Computed values

[PBEsol] Mg4Ir10CoNiB4 (space group P4/m): energy of formation = -0.36 eV/atom
[PBE] hexagonal Ta3C2Si (space group P63/mmc, no. 194), B substitutional on C, 25% B: density of states within about 0.4 eV of the Fermi level = 0.384 states/eV per atom
[r2SCAN] tetragonal NaGe5 (sodium germanide) (space group P-421m, no. 113), In substitutional on Ge (7-fold site), 5% In (remark: doubtful): density of states within about 0.4 eV of the Fermi level = 0.183 states/eV per atom
[WC] C54 TiSi2 (1 0 0) (space group Fddd, no. 70), 7.1 Å film: work function = 3.94 eV; vs lab value: TiSi2 (Fddd): work function = 4.53 eV (photoemission in ultrahigh vacuum)
[PBE+rVV10L] hcp Ru (space group P63/mmc), (10-10) surface, 11.7 Å film: density of states within about 0.2 eV of the Fermi level = 1.151 states/eV per atom
[PBEsol] InN (indium nitride), (10-10)-oriented surface, 6.2 Å film (remark: doubtful: it includes the strain energy of another functional's geometry): surface energy = 1.29 J/m2
[LDA] cubic C (1 1 0) (space group Fd-3m, no. 227), 8.8 Å film, hydrogen-capped: electron affinity = 1.16 eV
[LDA] rhombohedral TiNbC2 (titanium niobium carbide) (space group R-3m, no. 166), (11-20)-oriented surface, 7.7 Å film: calculated band gap = 0.00 eV
[HSEsol] orthorhombic ordered W0.5Mo0.5S2 (space group Pmmn, no. 59), isolated sheet, 1 layer: calculated smallest direct gap = 2.390 eV; vs lab value: bulk W0.5Mo0.5S2 (alloy, P63/mmc): smallest direct gap = 1.86 eV (300 K, A exciton transition energy, exciton binding not added)
[PBE] Ga4AlAs5 (space group R3m), (11-20) surface, 6.1 Å film: mean distance to the nearest neighbour = 2.475 Å, distance between the film's outermost nuclei = 4.551 Å, shortest distance between two atoms = 2.453 Å
[r2SCAN+rVV10] rhombohedral CrCl3: largest spin moment on one atom = 2.695 μB; vs lab value: ordered moment = 2.86 μB (single crystal, for Cr, 5.5 K, single-crystal neutron diffraction)
[PBE] monoclinic ordered PdSi0.75Ge0.25 (space group Pm, no. 6): calculated band gap = 0.00 eV
[LDA] ordered AlTe0.5Se0.125S0.375, neutral Al vacancy (site 3 of 4) in a sheet, 32-atom cell (remark: doubtful): net spin moment of the cell = 0.329 μB, largest spin moment on one atom = 0.047 μB
[PET-OMAD-S (machine-learned potential)] tetragonal Li2BaGeS4 (1 0 0) (space group I-42m, no. 121), 13.4 Å film: surface energy = 0.44 J/m2
[SevenNet-l3i5 (machine-learned potential)] orthorhombic PdNiSi2 (palladium nickel silicide) (space group Pmn21, no. 31), (0 1 0)-oriented surface, 10.9 Å film: surface energy = 1.27 J/m2
[HSEsol] orthorhombic HfNF (1 0 0) (space group Pmn21, no. 31), 8.3 Å film: ionization energy = 5.04 eV
[HSE06] monoclinic Co3Se4 (cobalt selenide) (space group C2/m, no. 12), (0 0 1)-oriented surface, 15.8 Å film: largest spin moment on one atom = 2.109 μB
[PET-OMat-S (machine-learned potential)] rhombohedral GaInNAs (11-20) (space group R3m, no. 160), 3.6 Å film: surface energy = -0.01 J/m2
[MACE-MPA-0 (machine-learned potential)] hexagonal Mn3Ir intermetallic (space group P63/mmc, no. 194), (0001)-oriented surface, 8.0 Å film: surface energy = 2.31 J/m2
[PBEsol] orthorhombic Cd2SiO4 (space group Imma, no. 74): volume = 11.9 Å³/atom
[r2SCAN+rVV10] Ruddlesden–Popper Zr2Ba3O7, neutral O vacancy (site 3 of 3), 24-atom cell, from the pure elements (remark: doubtful: it includes the strain energy of another functional's geometry): defect formation energy = 6.63 eV
[PET-OMat-S (machine-learned potential)] TaCo2Al (space group P4/mmm): energy of formation = -0.39 eV/atom
[rev-vdW-DF2] trigonal GeBi2Sb2Te7 (space group P-3m1, no. 164), neutral Bi-on-Sb antisite defect, 36-atom cell, from the pure elements: defect formation energy = -0.25 eV
[r2SCAN] monoclinic Pt3Pd2Ni3Si4 (platinum palladium nickel silicide) (space group Pm, no. 6), neutral Pt-on-Ni antisite defect (4-fold site), 24-atom cell: density of states within about 0.4 eV of the Fermi level = 0.193 states/eV per atom
[PBEsol] tetragonal Ti2CN (space group P4/mmm, no. 123), neutral N vacancy, under +1% of biaxial strain in the (001) plane, 32-atom cell: mean outward shift of the defect site's first shell of neighbours = 0.109 Å, largest shift of a host atom = 0.109 Å
[PBEsol] monoclinic Al3Ta3N8 (aluminum tantalum nitride) (space group Pm, no. 6), neutral Al vacancy (site 3 of 3), 42-atom cell: net spin moment of the cell = 3 μB, largest spin moment on one atom = 0.489 μB
[rVV10] CdI2-type FeBr2 (space group P-3m1, no. 164): energy of formation = -0.67 eV/atom; vs lab value: formation enthalpy = -249.8 kJ/mol (298 K)
[PBEsol] orthorhombic TlZn intermetallic (space group Amm2, no. 38): density of states within about 0.4 eV of the Fermi level = 0.380 states/eV per atom, Drude plasma energy (mean over directions) = 8.565 eV, resistivity times mean free path, ρλ (mean over directions) = 9.118 10⁻¹⁶ Ω m²
[PBE] tetragonal ordered Ti0.75Zr0.25O2 (space group P-42m, no. 111): volume = 10.5 Å³/atom
[MACE-MPA-0 (machine-learned potential)] rhombohedral GaAlInScO6 (space group R3, no. 146): elastic constant C44 = 81.06 GPa, highest zone-centre vibration of the computed cell = 645.6 cm⁻¹, energy of mixing from ScInGa2O6 and ScInAl2O6 in the R3 structure = 0.881 meV/atom, Poisson's ratio (Hill average) = 0.303, longitudinal speed of sound in a polycrystal = 7.391 km/s, transverse speed of sound in a polycrystal = 3.931 km/s
[PBE] BeAgGaS3 (space group P-1), neutral Be-on-Ag antisite, 36-atom cell, from the pure elements (remark: doubtful: it includes the strain energy of another functional's geometry): defect formation energy = -0.63 eV
[HSE06@PBE] InGa5S6 (indium gallium sulfide), isolated sheet (remark: doubtful): ionization energy = 6.81 eV